MgSi2B12 (Pnma): calculated and measured properties

Volume
- calculated, r²SCAN+rVV10: 9.36 Å³/atom
- calculated, r²SCAN: 9.39 Å³/atom
- expt.: 9.35 Å³/atom (diffraction)